Computed values

Tl3SiF7 in No. 127 / DFT (r2SCAN) / D_calc 7.121 g/cm^3 / average nearest-neighbour interatomic distance 2.110 Å / a 7.840 Å / c-axis length 5.875 Å / mean nearest-neighbour (NN) distance of silicon for a coordination number of 6 1.700 Å
Y3AlIn2N6 in No. 156 / DFT (PBEsol) / D_calc 5.349 g/cm^3 / average nearest-neighbour interatomic distance 2.121 Å / a 3.608 Å / c-axis length 16.72 Å / mean nearest-neighbour (NN) distance of aluminum for a coordination number of 4 2.053 Å / mean nearest-neighbour (NN) distance of indium for a coordination number of 4 2.177 Å
Rb2KCrF6 in No. 225 / DFT (PBEsol) / D_calc 3.679 g/cm^3 / average nearest-neighbour interatomic distance 2.209 Å / a 8.789 Å / mean nearest-neighbour (NN) distance of rubidium for a coordination number of 12 3.121 Å; vs lab value: a = 8.817 Å (diffraction)
Pd2Pt2SiGe3 in No. 107 / DFT (r2SCAN) / D_calc 11.33 g/cm^3 / average nearest-neighbour interatomic distance 2.492 Å / a 4.970 Å / c-axis length 10.07 Å / mean nearest-neighbour (NN) distance of palladium for a coordination number of 6 2.582 Å / mean nearest-neighbour (NN) distance of platinum for a coordination number of 6 2.587 Å